First-principles data

Crystal	Space group	Case	Theory	Remark	Result	measured
Hf2Ti3Ir	R-3m	-	DFT-HSE06	without LO-TO splitting	highest zone-center phonon 360 cm-1	-
tetragonal CoIrCaSi2	I-4m2	-	DFT-PBEsol	-	formation energy -0.81 eV/atom	-
monoclinic CoC2N2S2	C2/m	under 2 GPa pressure	DFT-HSE06	-	largest spin moment on one atom 2.559 μB	CoC2N2S2 (C2/m) at ambient pressure: ordered moment 3.018 μB (for Co, 1.5 K, powder neutron diffraction)
monoclinic MgLiRbO2	C2/m	-	SCAN+rVV10	doubtful: it includes the strain energy of another functional's geometry	formation energy -2.22 eV/atom	-
rhombohedral VTi2WC4	R3m	-	TM	-	density of states within about 0.2 eV of the Fermi level 0.419 states/eV per atom	-
tetragonal ZnSr4O5	I4/mmm	-	MACE-MPA-0 (machine-learned potential)	-	formation energy -2.49 eV/atom	-
cubic strontium metasilicate (SrSiO3)	Pm-3m	uniaxial strain ε = -1.6% along [110]	RS-DDH	-	computed band gap 5.50 eV	-
Zr3MoRu2Si3	Amm2	-	DFT-PBEsol	-	elastic Debye temperature 502.2 K	-
tetragonal Fe2TaZr	P4/mmm	-	DFT-r2SCAN	-	formation energy -0.03 eV/atom	-
trigonal PtZrS2Se2	P3m1	-	DFT (LDA)	-	density of states within about 0.2 eV of the Fermi level 0.147 states/eV per atom	-
ZrZn5	Cmmm	-	r²SCAN-L	-	formation energy -0.17 eV/atom	-
Ba2LuSbO6	Fm-3m	-	DFT (LDA)	-	computed band gap 3.93 eV	-
trigonal SnLiP	P3m1	-	rev-vdW-DF2	-	lowest optical phonon at the zone centre (negative if imaginary) 184.5 cm⁻¹	-
orthorhombic ordered Mg0.4Cd0.6O	Imm2	-	DFT-PBEsol	-	formation energy -1.64 eV/atom	-
rhombohedral SbB4P3As2	R3m	under 6 GPa pressure	GFN1-xTB (tight binding)	-	lowest optical phonon at the zone centre (negative if imaginary) 54.25 cm⁻¹	-
triclinic In2ScKI5Cl	P1	-	DFT-PBEsol	doubtful	electron effective mass 2.74 m_e	-